First-principles data

With hybrid DFT (HSE06), we obtain for MnZn4Se5 (Cm, No. 8) a calculated bandgap of 2.53 eV. Calculations on actinium nitride (P6_3mc, No. 186) (start: HSE06) with GW (G0W0 from HSE06) yield a calculated bandgap of 1.23 eV. With hybrid DFT (HSE06), we obtain for potassium hexafluorogallate (Fm-3m, No. 225) a calculated bandgap of 8.30 eV. With hybrid DFT (HSE06), we obtain for TiMnSm2O6 (P2_1/c, No. 14) (remark: 4f levels left out) a calculated bandgap of 2.88 eV. With DFT (r2SCAN), we obtain for LiHP2O6 (C2/c, No. 15) a calculated bandgap of 6.57 eV. Calculations on Y4Sr3O9 (R32, No. 155) with hybrid DFT (HSE06) yield a calculated bandgap of 4.98 eV. Calculations on CsCl-type TlCa (Pm-3m, No. 221) with r2SCAN+rVV10 yield a calculated bandgap of 0.00 eV. Calculations on henmilite (Ca2CuB2O12H12) with hybrid DFT (HSE06) yield a calculated bandgap of 4.39 eV. Experimentally, SrNa2SiS4 (R3c) has a band gap of 3.87 eV (powder, 295 K, diffuse reflectance). Calculations on SrNa2SiS4 (I-42m, No. 121) with hybrid DFT (HSE06) yield a calculated bandgap of 4.12 eV. Calculations on CaGdO2 (I41/amd) with DFT (r2SCAN) yield a calculated bandgap of 0.00 eV. With hybrid DFT (HSE06), we obtain for Y2CTe (P63/mmc) a calculated bandgap of 0.00 eV. With DFT (r2SCAN), we obtain for Hf3Ni4As4 (Immm) a calculated bandgap of 0.00 eV. Calculations on ZrCoP (Pnma) with DFT (r2SCAN) yield a calculated bandgap of 0.00 eV. With hybrid DFT (HSE06), we obtain for GaZn2NaSe4 (I-42m, No. 121) a calculated bandgap of 2.43 eV. Calculations on AlCdAgTe3 (C222_1, No. 20) with hybrid DFT (HSE06) yield a calculated bandgap of 1.87 eV. With hybrid DFT (HSE06), we obtain for BaDy2NiO5 (Immm) (remark: 4f levels left out) a calculated bandgap of 3.60 eV. In experiments on CsF (Fm-3m), the band gap is 9.8 eV (rock salt, mostly low-temperature values). With hybrid DFT (HSE06), we obtain for rock-salt CsF (Fm-3m) a calculated bandgap of 7.38 eV. Calculations on ZrPdF6 (Fm-3m, No. 225) with hybrid DFT (HSE06) yield a calculated bandgap of 4.53 eV. Calculations on Li4MnFe3B4O12 (P1, No. 1) with hybrid DFT (HSE06) yield a calculated bandgap of 3.34 eV. Calculations on GeF4 (I-43m) with r2SCAN+rVV10 yield a calculated bandgap of 6.32 eV. With G0W0 with spin-orbit coupling, we obtain for SiAsS (P-1) a calculated bandgap of 2.37 eV. In experiments on InPS4 (I-4), the band gap is 3.44 eV. Calculations on InPS4 (I-4, No. 82) with G0W0 with spin-orbit coupling yield a calculated bandgap of 3.95 eV. Calculations on Ca3SiBr2 (C2/m, No. 12) with hybrid DFT (HSE06) yield a calculated bandgap of 1.02 eV. Calculations on Ca3AsBr3 (Pm-3m, No. 221) with DFT (r2SCAN) yield a calculated bandgap of 2.01 eV. Calculations on YKTe2 (R-3m, No. 166) with hybrid DFT (HSE06) yield a calculated bandgap of 1.97 eV. In the lab, Ti3Se4 (C2/m) shows a band gap of 0 eV (metallic, no gap). With DFT (r2SCAN), we obtain for Ti3Se4 (Cmm2, No. 35) a calculated bandgap of 0.00 eV. Calculations on VGa2Se4 (P-3m1, No. 164) with hybrid DFT (HSE06) yield a calculated bandgap of 0.94 eV. Calculations on Co3W (P-6m2, No. 187) with DFT (r2SCAN) yield a calculated bandgap of 0.00 eV. With hybrid DFT (HSE06), we obtain for Al5O9B (Cmc2_1, No. 36) a calculated bandgap of 6.79 eV. With hybrid DFT (HSE06), we obtain for Y2Si2O7 (P21/m) a calculated bandgap of 7.09 eV. Calculations on LiKSi2O5 (P2_1, No. 4) with hybrid DFT (HSE06) yield a calculated bandgap of 6.54 eV. Calculations on Sr2SF2 (P-3m1) with hybrid DFT (HSE06) yield a calculated bandgap of 4.62 eV.